Calculated properties

compound & space group & case & experiment & theory & V/N [A^3/atom] \\
\hline
Ni₉AuSi₂ & P4/mmm, tetragonal & - & - & SevenNet-l3i5 (machine-learned potential) & 11.4 \\
chalcopyrite AgGaS2 & I-42d & - & volume 21.30 Å³/atom (diffraction) & PET-MAD-S 1.6 (machine-learned potential) & 21.5 \\
Ca₄Ni₄Cd & C2/m, monoclinic & - & - & hybrid DFT (HSE06) & 21.3 \\
Hf3Pt & Pm-3n & - & - & DFT (r2SCAN) & 19.3 \\
BaScRhO₆ & P312, trigonal & - & - & BEEF-vdW & 16.1 \\
rock-salt GeTe & - & - & volume 27.16 Å³/atom (diffraction) & DFT-PBEsol & 25.8 \\
ScHfPd₄Si₂ & Amm2, orthorhombic & - & - & DFT (r2SCAN) & 15.8 \\
Sc₄ZrAg & P4/mmm, tetragonal & under biaxial strain of +2.4% in the (001) plane & - & DFT-PBEsol & 22.4 \\
Ti₂BN & Cmcm, orthorhombic & +1.5% uniaxial strain parallel to [010] & - & DFT (r2SCAN) & 10.2 \\
TiV₂W & Immm, orthorhombic & under biaxial strain of -3% in the (100) plane & - & DFT-PBEsol & 14.0 \\
C₁₀H₆N₂Se₂ & P1̄, triclinic & - & - & rVV10 & 12.7 \\
ordered LaP₀.₂Sb₀.₈ & I4/mmm, tetragonal & under biaxial strain of +1.2% in the (001) plane & - & DFT (r2SCAN) & 34.6 \\
LaIn₂BiSe₄ & P2/m, monoclinic & - & - & DFT (r2SCAN) & 30.6 \\
SO₂ & P2₁, monoclinic & pressurized to 1.5 GPa & SO2 (Aea2) at ambient pressure: volume 18.45 Å³/atom (143 K, diffraction) & HSE06+D3 & 16.7 \\
ordered Mg₀.₂₅Cd₀.₂₅Zn₀.₅O & R3m, rhombohedral & under biaxial strain of +1% in the (112̄0) plane & - & MACE-MPA-0 (machine-learned potential) & 13.5 \\
MgZn2 & C2/c & +0.5% biaxial strain in the (001) plane & unstrained MgZn2 (P63/mmc): volume 16.23 Å³/atom (diffraction) & DFT (r2SCAN) & 16.4 \\